First-principles data

C2Hf2NNb (I4mm) by DFT-PBE → density 11.41 g/cm³, mean distance to the nearest neighbour 2.263 Å, lattice constant a 3.211 Å, lattice constant c 13.77 Å, mean distance from the Nb site to its 6 nearest neighbours 2.279 Å
Al4AsSb2P (Pm) by DFT-PBE (remark: without LO-TO splitting) → highest zone-center phonon frequency 387 cm⁻¹
tetragonal Ruddlesden-Popper Hf2O7Sr3 by DFT-r2SCAN → volume 14.6 Å³ per atom
rocksalt NZr, -2.4% uniaxial strain along [110], other dimensions held by SevenNet-l3i5 (machine-learned potential) (remark: without LO-TO splitting) → highest zone-center phonon frequency 495 cm⁻¹
ordered AlP0.5As0.5 (Cm) by PET-OMAD-S (machine-learned potential) → elastic Debye temperature 422.7 K
chalcopyrite AlCuS2 (I-42d), +1% uniaxial strain along [001] by DFT (LDA) → energy relative to the unstrained cell 0.353 meV/atom, uniaxial stress, positive in tension 0.639 GPa
Cr5Te8 (P-3m1) by DFT-PBE → volume 25.6 Å³ per atom
zinc-blende GaAs (F-43m) by GW (G0W0@PBE) → calculated band gap 0.85 eV [expt.: band gap 1.42 eV (zincblende, 300 K, spectroscopic ellipsometry)]
AuScZn2 (Fm-3m) by revPBE → volume 16.9 Å³ per atom
ordered ZrSi0.5Ge0.5 (Immm), on the lattice of Ti2SiGe by DFT-PBE → density of states within about 0.2 eV of the Fermi level 0.417 states/eV per atom, mean Fermi velocity 5.443 10⁵ m/s
WMoS2Te2, sheet, +2% biaxial strain in its plane by DFT-r2SCAN → calculated smallest direct gap 1.153 eV
CoNiPdRu (Pmmm), +3% biaxial strain in the (001) plane, other dimensions held by DFT-PBE → mean distance to the nearest neighbour 2.664 Å, shortest distance from Ni to its first shell of neighbours 2.664 Å, longest distance from Ni to its first shell of neighbours 2.749 Å